Calculated properties

[PET-OMat-S+D3(BJ) (machine-learned potential)] InGa2Al3P6 [Pm]: cell volume per atom = 21.0 Å³ per atom
[PBEsol] LiV2O4 [Fd-3m, cubic], (001) biaxial strain, ε = +1.5%: D(E) averaged from about 0.4 eV below to about 0.4 eV above E_F = 0.646 states/eV per atom, spin polarization near the Fermi level = 72.29 %, largest atomic spin magnetic moment = 1.019 μB, strain energy per atom = 2.826 meV per atom, avg. in-plane stress (+ = tension) = 2.987 GPa
[MACE-MPA-0 (machine-learned potential)] TaVMoC3 [P3m1, trigonal] (remark: without LO-TO splitting): highest Γ-point phonon frequency = 616 1/cm
[SevenNet-l3i5 (machine-learned potential)] Co4AlGe [P-6m2, hexagonal] (remark: without LO-TO splitting): highest Γ-point phonon frequency = 360 1/cm
[HSE06] cubic antiperovskite Sr3PbO (remark: doubtful: the gap is so narrow that the bands may be crossed or inverted): calculated bandgap energy = 0.12 eV
[LDA] BaSrZr2O6 [Fm-3m, cubic], (001) biaxial strain, ε = -0.8%: density = 6.021 g cm⁻³, mean nearest-neighbor separation = 2.221 angstrom, shortest Ba nearest-neighbour distance = 2.894 angstrom, longest center-to-vertex distance in the Ba coordination polyhedron = 2.912 angstrom, out-of-plane strain ε_⊥ for the (001) orientation = 0.392 %
[PBE] MgCd3O4 [P-43m, cubic] (remark: doubtful): hole effective mass (harmonic mean over directions) = 2.449 m_0
[PBEsol] WTiO4 [P-421m, tetragonal], (001) biaxial strain, ε = +4.5%: cell volume per atom = 11.4 Å³ per atom
[PBE+D3(BJ)] B2NP [Pmm2, orthorhombic]: cell volume per atom = 12.0 Å³ per atom
[PBE] PtPdNi2Si4 [Pm, monoclinic]: D(E) averaged from about 0.2 eV below to about 0.2 eV above E_F = 0.253 states/eV per atom
[PBE] Fe2CoPd [P4/mmm, tetragonal]: D(E) averaged from about 0.2 eV below to about 0.2 eV above E_F = 0.720 states/eV per atom, Fermi velocity averaged over the Fermi surface = 3.373 10⁵ m/s, spin polarization near the Fermi level = -60.02 %, largest atomic spin magnetic moment = 2.872 μB
[PBE] TiCoSi [P-62m, hexagonal], (11-20) biaxial strain, ε = -1.2%: calculated bandgap energy = 0.00 eV
[HSE06@PBE] α-beryllium monoxide: calculated bandgap energy = 9.51 eV; vs observed: band gap 10.6 eV
[PBE] InGaAlP3 [Cm, monoclinic], (100) biaxial strain, ε = +0.75%: electron effective mass m* = 0.11 m_0
[PBEsol] InGaO3 [I4/mcm, tetragonal]: cell volume per atom = 10.8 Å³ per atom; vs observed: InGaO3 (P63/mmc): volume 11.42 Å³/atom (diffraction)
[PBE] Pt2SnSi [Pmn21, orthorhombic] (remark: doubtful: it includes the strain energy of another functional's geometry): E_f = -0.55 eV/atom
[PET-OMat-S (machine-learned potential)] AgLi5AlSn [R3m, rhombohedral]: B_0 = 36 GPa
[r2SCAN] half-Heusler NbFeBi [F-43m]: density = 10.75 g cm⁻³, mean nearest-neighbor separation = 2.618 angstrom, unit cell dimension a = 6.046 angstrom, mean distance d_avg of the 4 nearest atoms from the Bi site = 2.618 angstrom
[r2SCAN] HfTi2IrSi4 [Pm], +1.2% biaxial strain in the (001) plane: D(E) averaged from about 0.2 eV below to about 0.2 eV above E_F = 0.451 states/eV per atom, strain energy per atom = 3.073 meV per atom, avg. in-plane stress (+ = tension) = 2.817 GPa
[LDA] SnReS2Se2 [P3m1, trigonal], (0001)-plane biaxial strain: -3%, cell clamped out of plane: calculated bandgap energy = 0.00 eV
[PBEsol] Ba2ZrHfO6 [Fm-3m]: E_f = -3.40 eV/atom
[PET-OMAD-S (machine-learned potential)] AuAg4 [R-3m]: C44 = 34.44 GPa, polycrystalline Poisson's ratio ν (Hill average) = 0.357, longitudinal acoustic velocity (polycrystalline average) = 3.741 km s⁻¹, S-wave velocity of the polycrystalline material = 1.765 km s⁻¹, elastic Debye temperature θ_D = 231.6 K
[MACE-MPA-0 (machine-learned potential)] In2AlGaSbAs3 [R3m]: B_0 = 51 GPa
[LDA] antifluorite sodium monoxide (remark: without LO-TO splitting): highest Γ-point phonon frequency = 307 1/cm
[PBE] HfMoO5 [Pm, monoclinic]: unit cell dimension a = 3.964 angstrom, lattice parameter b = 3.797 angstrom, cell length c = 6.564 angstrom, density = 6.037 g cm⁻³, mean nearest-neighbor separation = 1.889 angstrom, lattice angle β of the conventional cell = 99.33 degrees
[PBE] Ag2TaAsO6 [R-3, rhombohedral]: density = 8.328 g cm⁻³, mean nearest-neighbor separation = 1.995 angstrom, unit cell dimension a = 5.411 angstrom, cell length c = 13.39 angstrom, average distance from the Ag site to its first coordination shell = 2.528 angstrom
[r2SCAN+rVV10] AlB2N3 [Cm, monoclinic], 3 GPa: calculated bandgap energy = 3.62 eV
[HSE06] pyrite-type PtBi2 [Pa-3]: calculated bandgap energy = 0.00 eV; vs observed: band gap 0 eV (β, a metal, no gap)
[r2SCAN] Ga3AlN4 [Cmmm, orthorhombic]: calculated bandgap energy = 1.47 eV; vs observed: Al0.25Ga0.75N (alloy, amorphous): optical gap 4.1 eV (film, from transmission cutoff near 300 nm, UV-visible transmission)
[PBEsol] HfCo6Ge4Si2 [P-6m2, hexagonal], (11-20) biaxial strain, ε = -1%: D(E) averaged from about 0.4 eV below to about 0.4 eV above E_F = 0.651 states/eV per atom, strain energy per atom = 3.694 meV per atom, avg. in-plane stress (+ = tension) = -4.781 GPa
[PBEsol] vacancy-ordered double perovskite Cs2TeCl6 [Fm-3m], +2% biaxial strain in the (001) plane, other dimensions held: wavenumber of the lowest-lying optical phonon at the Brillouin zone centre (negative if imaginary) = 33.84 1/cm, average ε_∞ = 3.267, orientationally averaged refractive index in the long-wavelength limit = 1.808, Δn (n_e − n_o) = 0.000
[PBEsol] Mg3Zn2CdS3Se3 [P31m, trigonal], uniaxially strained by -2.4% along [0001]: electron effective mass m* = 0.15 m_0